| Crystal | Symmetry | Case | Method | Result | measured |
|---|---|---|---|---|---|
| Ru4Nb3Ti | P4/mmm | ε_biax = -1.2% in the (001) plane | GGA-PBE | lattice constant a 6.285 Å; lattice constant c 3.134 Å; density 9.803 g/cm³; mean distance to the nearest neighbour 2.684 Å; shortest distance from Nb to its first shell of neighbours 2.720 Å; longest distance from Nb to its first shell of neighbours 3.143 Å | - |
| AgMgN | Pnma | +1.6% uniaxial strain parallel to [100] | GGA-PBEsol | lattice constant a 7.721 Å; lattice constant b 3.538 Å; lattice constant c 5.688 Å; density 6.248 g/cm³; mean distance to the nearest neighbour 2.249 Å; shortest distance from Mg to its first shell of neighbours 2.219 Å | - |
| Sn2Rb2O3 | R-3m | - | GGA-PBE | lattice constant a 6.238 Å; lattice constant c 15.34 Å; density 4.398 g/cm³; mean distance to the nearest neighbour 2.380 Å; shortest distance from O to its first shell of neighbours 2.083 Å; longest distance from O to its first shell of neighbours 2.083 Å | a = 6.086, c = 15.101 Å (diffraction) |
| SiGe | R3m | ε_biax = -0.5% in the (11-20) plane | GGA-PBEsol | lattice constant a 3.910 Å; lattice constant c 38.19 Å; density 3.955 g/cm³; mean distance to the nearest neighbour 2.379 Å; shortest distance from Ge to its first shell of neighbours 2.390 Å; longest distance from Ge to its first shell of neighbours 2.442 Å | - |
| NbTa5N6 | Cm | P = 5 GPa | r²SCAN | lattice constant a 10.37 Å; lattice constant b 5.797 Å; lattice constant c 5.187 Å; density 13.30 g/cm³; mean distance to the nearest neighbour 2.074 Å; shortest distance from Nb to its first shell of neighbours 2.166 Å | - |
| CV2 | P-3m1 | - | GGA-PBEsol | lattice constant a 2.861 Å; lattice constant c 4.481 Å; density 5.953 g/cm³; mean distance to the nearest neighbour 2.006 Å | a = 2.9, c = 4.587 Å (Mo2C type), density = 5.75 g/cm³ (Mo2C type, x-ray) |
| Mo4GdRb5O16 | P2/m | - | PBE+U | lattice constant a 8.172 Å; lattice constant b 6.232 Å; lattice constant c 10.06 Å; β of the conventional cell 106.4 ° | - |
| GaAuMg | P-62m | - | r²SCAN | lattice constant a 7.356 Å; lattice constant c 3.386 Å; density 9.135 g/cm³; mean distance to the nearest neighbour 2.711 Å; shortest distance from Mg to its first shell of neighbours 2.809 Å; longest distance from Mg to its first shell of neighbours 3.386 Å | a = 7.368, c = 3.374 Å (296 K, X-ray diffraction) |